r2SCAN+rVV10 run on SnNbSe4 (space group P312) finished: E_f = -0.70 eV/atom
r2SCAN run on La2Pd17 (space group R-3m), (01-11) surface finished: γ_surf = 1.49 J/m2
PBEsol+DMFT at 600 K with a fixed double counting run on orthorhombic dicobalt phosphide, double counting: fixed, kelvin: 600 finished: share of the density of states projected onto magnetic ions at the poorer gap edge in dynamical mean-field theory (0 if there is no gap or a wide band sets it) = 0.00 %
r2SCAN run on Sc₃Ti₅Ni₈(2 1 1) surface (space group Pm-3m), no spin (remark: perhaps lowered by a distortion) finished: γ_surf = 1.78 J/m2
r2SCAN run on V₃In₂Sn₅ (space group P6/mmm) (remark: the magnetic order is undecided) finished: maximum local magnetic moment = 1.22 Bohr magnetons, net magnetization = 0.03 T, magnitude of the spin polarisation of the Fermi-level density of states = 5 %, energy of the lowest non-ferromagnetic order relative to the ferromagnetic state = -10 meV per magnetic atom
r2SCAN+rVV10 run on FeIn₂Se₄ (iron diindium tetraselenide) (space group I-4) finished: volume = 27.0 Å³/atom
PBEsol+DMFT at 600 K with a fixed double counting run on V₂RuRhAs₂ (space group P-4m2), double counting: fixed, bands: pbesol, kelvin: 600 finished: share of the density of states projected onto magnetic ions at the poorer gap edge in dynamical mean-field theory (0 if there is no gap or a wide band sets it) = 0.00 %
r2SCAN+U run on NiFeHTeO6 (space group P21) finished: calculated density = 5.65 g/cm^3
r2SCAN run on Cu₂MoO₃ (space group P4mm) finished: net spin moment = 0.00 Bohr magnetons per atom
r2SCAN+U run on NiTeO4 (space group I41md) (remark: not an altermagnet) finished: maximum spin polarization of the current over all directions = 0.00 %, maximal altermagnetic spin-splitting energy = 0.00 eV, average AM spin splitting = 0.000 eV
r2SCAN+U run on CuB₂O₄ (copper(II) metaborate) (space group P-1) finished: volume = 8.0 Å³/atom [expt.: CuB2O4 (I-42d): volume 8.82 Å³/atom (diffraction)]
PBEsol+DMFT at 600 K run on PrCoO₃ (praseodymium cobaltate) (space group Cmcm), double counting: following, kelvin: 600 (remark: 4f levels left out) finished: magnetic-ion contribution to the states at the poorer edge of that gap = 69 %
r2SCAN run on double perovskite Sr₂TmRuO₆ finished: bulk modulus = 157 GPa
r2SCAN run on IrCuSi₂ (space group C2/c) finished: E_f = -0.41 eV/atom
r2SCAN+rVV10 run on Au₂ZrOSe₄ (space group P6₃/mmc) finished: volume = 19.4 Å³/atom
r2SCAN run on NiInGe (space group I4₁/acd) finished: calculated density = 8.20 g/cm^3, decomposition energy ΔEd (compound minus competing phases) = 33 meV per atom, energy of cohesion = 3.80 eV/atom, DOS at the Fermi level = 0.32 per eV per atom
r2SCAN+rVV10 run on Bi₂CuAlS₅ (space group Pmm2) finished: net spin moment = 0.00 Bohr magnetons per atom
r2SCAN+rVV10 run on Cr₂SiSe₅ (space group P-1) (remark: the magnetic order is undecided) finished: maximum local magnetic moment = 3.02 Bohr magnetons, net magnetization = 0.38 T, energy of the lowest non-ferromagnetic order relative to the ferromagnetic state = 0.0 meV per magnetic atom
r2SCAN run on Ti₅NiN (space group Pnma) finished: net spin moment = 0.00 Bohr magnetons per atom
r2SCAN+U+rVV10 run on Fe18O27·2H2O (space group C2) finished: calculated density = 4.81 g/cm^3, decomposition energy ΔEd (compound minus competing phases) = 43 meV per atom
r2SCAN+rVV10 run on Na₃Nb₂Se₆ (space group P-31m) finished: net spin moment = 0.09 Bohr magnetons per atom
HSE06 run on Sr2AlRu2VO10 (space group C2) finished: computed smallest direct band-gap energy Eg,dir = 1.78 eV
HSEsol run on InI₂ (indium(I) tetraiodoindate(III)) (space group Pnna) finished: computed Eg = 2.29 eV
r2SCAN run on MnP-type platinum monogermanide(2 1 0) surface (space group Pnma) finished: γ_surf = 1.07 J/m2